With PBEsol, we obtain for In4AlP2Sb3 (Imm2) (-0.5% biaxial strain in the (001) plane) a volume of 29.4 Å³ per atom.

With r²SCAN+rVV10, we obtain for ZrCo6Ge6 (P6/mmm) (biaxial ε∥ = +2%, (0001) plane) a volume of 13.2 Å³ per atom. When unstrained ZrCo6Ge6 (P6/mmm) is measured, the volume is 13.32 Å³/atom (diffraction).